First-principles data

With LDA, we obtain for molybdenum mononitride (MoN) (space group I4/mmm, No. 139) an average volume per atom of 11.1 Å³ per atom. As measured, MoN (P63mc) has a volume of 10.01 Å³/atom (diffraction).

With PBE, we obtain for CaMgNH (space group I41md) (+1.5% biaxial strain in the (100) plane) an average volume per atom of 13.9 Å³ per atom.

With SevenNet-0 (machine-learned potential), we obtain for magnesium metasilicate (MgSiO3) (space group Cm, No. 8) (+1.5% biaxial strain in the (100) plane) (remark: doubtful: it relaxed to a cell whose proportions differ from the given one's by over 8%) an average volume per atom of 10.7 Å³ per atom. As measured, unstrained MgSiO3 (Pbca) has a volume of 10.40 Å³/atom (diffraction).

With GFN1-xTB (tight binding), we obtain for zinc-blende gallium monophosphide (-1% uniaxial strain along [110]) an average volume per atom of 22.4 Å³ per atom. When unstrained GaP (F-43m) is measured, the volume is 20.24 Å³/atom (diffraction).

Calculations on PbSc2Te4 (space group R-3m) with r2SCAN+rVV10 yield an average volume per atom of 31.3 Å³ per atom.

Calculations on intermetallic NbW2Mo2 (space group Fmmm, No. 69) (+2% biaxial strain in the (100) plane) with PBEsol yield an average volume per atom of 16.3 Å³ per atom.

With PBEsol, we obtain for Ba2ScNbO6 (space group P4/mmm) an average volume per atom of 13.9 Å³ per atom.

With PBEsol, we obtain for intermetallic TaWCo6 (space group P-6m2, No. 187) an average volume per atom of 11.3 Å³ per atom.

With PBEsol+U, we obtain for the strontium titanium manganese oxide Sr2TiMnO6 (space group Fm-3m, No. 225) (remark: not the ground state) an average volume per atom of 11.4 Å³ per atom.

Calculations on B3PSb2 (space group P3m1, No. 156) with SevenNet-0 (machine-learned potential) yield an average volume per atom of 16.4 Å³ per atom.

With PBEsol, we obtain for B2 AuZn (at 8 GPa) an average volume per atom of 14.6 Å³ per atom. Experimentally, AuZn (Pm-3m) at ambient pressure has a volume of 15.48 Å³/atom (diffraction).

Calculations on Hg2Zn2S3Se (space group P3m1) with PET-OMat-S (machine-learned potential) yield an average volume per atom of 24.3 Å³ per atom.

Calculations on tetragonal N3Nb4 (-1.6% biaxial strain in the (001) plane) with LDA yield an average volume per atom of 11.1 Å³ per atom.

Calculations on Al2AsP (space group R3m, No. 160) with rSCAN yield an average volume per atom of 21.6 Å³ per atom.

Calculations on HfO8Si2Ti (space group I-4m2, No. 119) (-2.4% biaxial strain in the (001) plane) with PET-OMat-S (machine-learned potential) yield an average volume per atom of 10.2 Å³ per atom.

With r2SCAN, we obtain for HfNbO8VZr (space group I-4, No. 82) (at 3 GPa) an average volume per atom of 10.6 Å³ per atom.

Calculations on Ga2NP (space group R3m) with PET-OMat-S (machine-learned potential) yield an average volume per atom of 16.1 Å³ per atom.

Calculations on CoNi3Ge2Si2 (space group Pm) with SevenNet-l3i5 (machine-learned potential) yield an average volume per atom of 12.8 Å³ per atom.

Calculations on intermetallic GdY2Ni3Ga (space group Cmcm, No. 63) with PBE+U yield an average volume per atom of 19.2 Å³ per atom.

Calculations on Sn3S5Se (space group P3m1) (at 1 GPa) with PBE+D3(BJ) yield an average volume per atom of 22.3 Å³ per atom.

Calculations on the silver mercury germanide Ag2HgGe (space group F-43m, No. 216) with revTPSS yield an average volume per atom of 18.5 Å³ per atom.

Calculations on the magnesium zinc oxide MgZnO2 (space group P3m1, No. 156) (+2% biaxial strain in the (0001) plane) with rigid-ion Morse (force field) yield an average volume per atom of 11.9 Å³ per atom.

Calculations on Zr2SiN4 (space group I-42d) with PET-OMAD-S+D3(BJ) (machine-learned potential) yield an average volume per atom of 12.2 Å³ per atom.

Calculations on SnSiGe2 (space group R3m) (+1.6% uniaxial strain along [0001]) with PET-MAD-S 1.6 (machine-learned potential) yield an average volume per atom of 25.2 Å³ per atom.

With MEAM (force field), we obtain for intermetallic Fe4Co3Ni (space group Im-3m, No. 229) (+1% uniaxial strain along [111]) an average volume per atom of 11.7 Å³ per atom.

Calculations on intermetallic NbWCo4 (space group F-43m, No. 216) (+1.5% uniaxial strain along [001]) with PBEsol yield an average volume per atom of 12.0 Å³ per atom.

Calculations on GeO6Si2 (space group C222, No. 21) with PET-MAD-S 1.6 (machine-learned potential) yield an average volume per atom of 14.5 Å³ per atom.

With PW91, we obtain for the hafnium zirconium titanium nitride HfZrTi2N4 (space group Cmmm, No. 65) an average volume per atom of 10.9 Å³ per atom.

With rev-vdW-DF2, we obtain for F2GeI2Sn (space group R-3m, No. 166) an average volume per atom of 25.1 Å³ per atom.

Calculations on O7Sb2Sn2 (space group Fd-3m, No. 227) with MACE-MPA-0 (machine-learned potential) yield an average volume per atom of 13.6 Å³ per atom.

With PBE, we obtain for GeSc2Te4 (space group I-4m2) an average volume per atom of 29.2 Å³ per atom.

Calculations on the potassium scandium niobium oxide KScNb2O6 (space group I-42m, No. 121) with PBEsol yield an average volume per atom of 12.0 Å³ per atom.